DFT results

orthorhombic Rh2IrTa3Zr6 (#65)
functional: PBEsol
mean atomic volume: 18.4 A^3/atom

LuMnNO (P4/mmm)
functional: PET-OMat-S (machine-learned potential)
remark: not the ground state
mean atomic volume: 12.5 A^3/atom

V3P (Pm-3n)
functional: MS1
mean atomic volume: 12.2 A^3/atom

tetragonal ordered In0.25Ga0.5Al0.25P (#111)
functional: PBEsol
mean atomic volume: 21.4 A^3/atom

tetragonal AuPd2Zr (#139)
functional: r²SCAN-L
mean atomic volume: 17.0 A^3/atom

orthorhombic CuPtZr4 (#65)
functional: PBEsol
mean atomic volume: 19.1 A^3/atom

monoclinic SnZr2S6 (#12)
functional: rVV10
mean atomic volume: 23.5 A^3/atom

orthorhombic AlZnLa (#44)
functional: PET-MAD-S 1.6 (machine-learned potential)
mean atomic volume: 23.2 A^3/atom

rhombohedral Ga3B2As5 (#160)
functional: PET-OMat-S (machine-learned potential)
mean atomic volume: 19.7 A^3/atom

1T-tantalum(IV) sulfide (#164)
functional: rVV10
mean atomic volume: 19.9 A^3/atom
experimental value: TaS2 (Fmm2): volume 35.06 Å³/atom (diffraction)

orthorhombic ordered Ba0.5Ca0.5IrGe3 (#38)
functional: r²SCAN
mean atomic volume: 20.4 A^3/atom

tetragonal BiSeO (#139)
functional: PBEsol
mean atomic volume: 20.3 A^3/atom